Calculations on α-diiron trioxide (R-3c) ([11-20]–[0001] shear strain: +3.38%) with DFT-r2SCAN yield a largest spin moment on one atom of 4.182 μB, an energy relative to the unstrained cell of 3.041 meV/atom and a shear stress of 2.743 GPa. Experiment gives unstrained Fe2O3 (R-3c) an ordered moment of 4.6 μB (for Fe). With DD-RSH-CAM+SOC, we obtain for Zn6SSeTe4 (Cm) a computed smallest direct gap of 2.134 eV. With HSE06+D3, we obtain for thiourea (CH4N2S) (Pnma) (at 6 GPa) a mean electron effective mass of 1.15 m_e. With HSE06+D3(BJ), we obtain for Hf3PtSe8 (P-3m1) a computed band gap of 0.8 eV. With BLYP, we obtain for silver manganese telluride (AgMnTe2) (R3m) (remark: not the ground state) a net magnetic moment of 1.0 μB/atom. With PBEsol+DMFT, we obtain for intermetallic Co8Ru (I4/mmm) a largest lasting moment of a d shell in the paramagnet of 0.691 μB, a largest instantaneous moment of a d shell of 1.619 μB and a mass enhancement of the quasiparticles of 2.122. Calculations on FPS3 (Pc) (+2.4% biaxial strain parallel to (100)) with HSE06+D3 yield a mean electron effective mass of 1.55 m_e. Calculations on intermetallic Ni2RhAl5 (P2) with PBEsol+DMFT yield a largest lasting moment of a d shell in the paramagnet of 0.053 μB, a largest instantaneous moment of a d shell of 1.112 μB and a mass enhancement of the quasiparticles of 1.125.